First-principles data

Formula & Symmetry & System & Method & Remark & Result & experiment \\
\hline
ordered W0.25Mo0.75Se0.5Te1.5 & Pm, no. 6 & -0.5% isotropic strain within the (001) plane & rev-vdW-DF2 & - & energy relative to the unstrained structure 0.675 meV/atom; avg. in-plane stress (+ = tension) -0.828 GPa & - \\
tetranickel nitride (Ni4N) & P-43m, no. 215 & - & PET-OMAD-S (machine-learned potential) & - & mean atomic volume 10.4 Å³ per atom & - \\
beta-carborundum & - & - & DFT-HSE06 & - & computed bandgap energy 2.53 eV & band gap = 2.36 eV (3C, 298 K) \\
alpha-sodium iridate & - & - & DFT-r2SCAN & doubtful: it includes the strain energy of another functional's geometry & ΔE_f -1.40 eV/atom & - \\
BaSn2PAs & P4mm & - & DFT-r2SCAN & - & ΔE_f -0.30 eV/atom & - \\
tetragonal zirconium(IV) oxide & - & - & DFT-PBEsol & - & Voigt–Reuss–Hill shear modulus 76.88 GPa; Hill-averaged Young's modulus 203.3 GPa; elastic constant C11 372.6 GPa; elastic constant C12 223.3 GPa; elastic constant C13 65.40 GPa & Young's modulus = 200 GPa (tetragonal (Y-TZP), ceramic, yttria-stabilised); ZrO2 (monoclinic, P21/c): shear modulus = 96.5 GPa \\
ordered Si2Ge0.5Sn0.5C & Cm, no. 8 & - & DFT (LDA) & - & N(E) within ~0.4 eV of E_F 0.233 states/eV per atom & - \\
ordered CdSe0.75Te0.25 & P4/mmm, no. 123 & - & DFT-r2SCAN & - & computed bandgap energy 0.00 eV & - \\
sinoite (disilicon dinitride oxide) & - & external pressure of 10 GPa & PET-OMAD-S (machine-learned potential) & - & mean atomic volume 10.8 Å³ per atom & Si2N2O (Cmc21) at ambient pressure: volume = 11.76 Å³/atom (diffraction) \\
B2NP & P-6m2, no. 187 & - & DFT (LDA) & - & direction-averaged hole mass m_h (harmonic mean) 0.086 m0 & - \\
AuCuHg2Si2 & F222 & - & DFT-PBEsol & - & N(E) within ~0.2 eV of E_F 0.362 states/eV per atom & - \\
GeSi3 & P3m1 & - & DFT-r2SCAN & - & mean atomic volume 20.7 Å³ per atom & - \\